Q: What does HSE06 give for Pb$_{2}$CdSn$_{2}$S$_{5}$ (R-3m) (+0.5% isotropic strain within the (0001) plane)?
A: The theoretical minimum direct band gap is 0.654 eV, the energy difference ΔE with respect to the unstrained lattice is 0.298 meV per atom and the direction-averaged in-plane stress σ$_{ip}$ (positive for tension) is 0.461 GPa.

Q: What does HSE06 give for Cd5SnS5Te (P3m1) (on the lattice of Pb5SnS5Te)?
A: The theoretical E$_{gap}$ is 1.2 eV.

Task: estimate the PBEsol result for Ru$_{2}$Co$_{3}$Si$_{10}$ (R-3m) (pressure: 7.5 GPa).
Answer: electronic DOS in a window of about ±0.4 eV centered on the Fermi energy 0.375 states/eV per atom

Task: estimate the PBEsol result for In$_{2}$GaPBi$_{2}$ (I-4m2).
Answer: C$_{33}$ 63.98 GPa, C$_{44}$ 24.69 GPa, Poisson's ratio (Hill) 0.314, polycrystalline longitudinal sound velocity 3.283 km/s, polycrystalline transverse sound velocity 1.709 km/s and Debye temperature (elastic) 180.6 K

Q: What does revTPSS give for In$_{2}$Ga$_{2}$GeO$_{8}$ (C2/m) (remark: doubtful: it includes the strain energy of another functional's geometry)?
A: The enthalpy of formation is -1.7 eV atom⁻¹.

Q: What does r²SCAN give for In$_{3}$AlP$_{2}$Sb$_{2}$ (P3m1)?
A: The a is 4.312 Å, the lattice parameter c is 14.31 Å, the ρ$_{calc}$ is 4.878 g/cm³, the mean NN distance is 2.590 Å, the minimum distance from In to its nearest neighbors is 2.564 Å and the longest In bond length in the first coordination shell is 2.833 Å.

Task: estimate the HSE06+BSE result for GeBrF3 (Cmc21) (at 3 GPa).
Answer: ground-state direct-exciton binding energy 1.873 eV and n$_{BSE}$(589 nm) 1.698

Q: What does rVV10 give for Tl$_{4}$SSe (C2/m)?
A: The bulk modulus B$_{0}$ is 23 GPa.

Q: What does MACE-MPA-0 (machine-learned potential) give for SrMnIrAs$_{2}$ (F222)?
A: The cell volume per atom is 20 Å³/atom.

Q: What does vdW-DF give for CrNbZn$_{4}$ (F-43m)?
A: The theoretical E$_{gap}$ is 0.0 eV.

Task: estimate the r²SCAN result for CoGaAl (P42/mmc) (+3% uniaxial strain along [001], other dimensions held).
Answer: mean NN distance 2.445 Å, minimum distance from Co to its nearest neighbors 2.445 Å and longest Co bond length in the first coordination shell 2.697 Å

Q: What does r²SCAN give for CaFe2C2 (I4/mmm) (at 4 GPa)?
A: The electronic DOS in a window of about ±0.2 eV centered on the Fermi energy is 0.511 states/eV per atom.

Q: What does PBEsol give for Eu2SiN2O2 (P-3m1)?
A: The a is 3.763 Å, the lattice parameter c is 8.930 Å, the ρ$_{calc}$ is 5.946 g/cm³, the mean NN distance is 1.986 Å, the minimum distance from Eu to its nearest neighbors is 2.269 Å and the longest Eu bond length in the first coordination shell is 2.563 Å.

Task: estimate the PET-OMat-S (machine-learned potential) result for Ti$_{3}$Ta$_{3}$Si$_{4}$ (Amm2).
Answer: cell volume per atom 16 Å³/atom

Task: estimate the PBEsol result for LaAlSe3 (Pm-3m).
Answer: theoretical E$_{gap}$ 0.0 eV

Q: What does PBEsol give for SrGa2P2 (P63/mmc)?
A: The bulk modulus B$_{0}$ is 66 GPa.

Q: What does SevenNet-l3i5 (machine-learned potential) give for Mg$_{2}$Al (C2/c)?
A: The G$_{VRH}$ is 9.04 GPa, the Hill Young's modulus E$_{H}$ is 25.46 GPa, the Poisson's ratio (Hill) is 0.409, the polycrystalline longitudinal sound velocity is 5.342 km/s, the polycrystalline transverse sound velocity is 2.099 km/s and the Debye temperature (elastic) is 259.2 K.

Task: estimate the r²SCAN+D3(BJ) result for TaNb$_{3}$S$_{5}$Te$_{3}$ (P3m1).
Answer: ρ$_{calc}$ 6.293 g/cm³, mean NN distance 2.547 Å, a 3.460 Å, lattice parameter c 25.52 Å and avg. NN distance at the Nb site (6 neighbors) 2.623 Å

Task: estimate the HSE06 result for YRhH$_{6}$ (R-3m) (-2% [0001] uniaxial strain).
Answer: average strain perpendicular to the loading direction 0.418 %

Task: estimate the EAM (force field) result for TaWCo$_{9}$Cu (R3m).
Answer: bulk modulus B$_{0}$ 186 GPa

Q: What does r²SCAN give for InAlTe$_{2}$ (I-42d)?
A: The cell volume per atom is 34 Å³/atom.

Task: estimate the PBEsol result for KNbO3 (Amm2) (at 5 GPa).
Answer: cell volume per atom 12 Å³/atom
Experimentally, KNbO3 (Amm2) at ambient pressure has a volume of 12.94 Å³/atom (diffraction).

Q: What does DD-r²SCANH give for KCdInCl$_{6}$ (P312)?
A: The theoretical E$_{gap}$ is 6.9 eV.

Task: estimate the TASK result for NaCl (R3m).
Answer: theoretical minimum direct band gap 8.580 eV
When NaCl (Fm-3m) is measured, the band gap is 8.97 eV.

Task: estimate the r²SCAN result for CoFe (P-3m1).
Answer: bulk modulus B$_{0}$ 201 GPa
In the lab, CoFe (Pm-3m) shows a bulk modulus of 188 GPa (300 K).

Q: What does MACE-MPA-0 (machine-learned potential) give for MoWCo$_{4}$Ni$_{2}$ (Cmmm) (+1.2% isotropic strain within the (010) plane)?
A: The energy difference ΔE with respect to the unstrained lattice is 4.394 meV per atom and the direction-averaged in-plane stress σ$_{ip}$ (positive for tension) is 4.760 GPa.

Task: estimate the r²SCAN result for TiRu2MoN4 (P-3m1) (at 6 GPa).
Answer: a 2.866 Å, lattice parameter c 10.98 Å, ρ$_{calc}$ 8.541 g/cm³, mean NN distance 2.109 Å, minimum distance from Mo to its nearest neighbors 2.140 Å and longest Mo bond length in the first coordination shell 2.140 Å

Task: estimate the B3PW91 result for MgTaVO$_{6}$ (Cm).
Answer: theoretical E$_{gap}$ 4.3 eV

Task: estimate the HSE06 result for Ca$_{3}$Al$_{3}$Si$_{2}$NbO$_{14}$ (P321) (remark: doubtful).
Answer: electron effective mass m* 2.72 mₑ

Q: What does PBEsol give for HfGaB$_{4}$ (Immm)?
A: The cell volume per atom is 10 Å³/atom.

Task: estimate the PET-OMat-S (machine-learned potential) result for Cd$_{2}$InVAs$_{4}$ (I-4).
Answer: G$_{VRH}$ 11.99 GPa, Hill Young's modulus E$_{H}$ 33.32 GPa, C$_{11}$ 64.41 GPa, C$_{12}$ 48.41 GPa, C$_{13}$ 42.69 GPa and C$_{33}$ 59.26 GPa

Task: estimate the optB88-vdW result for PbCd$_{2}$ZnSe$_{4}$ (Pm).
Answer: cell volume per atom 30 Å³/atom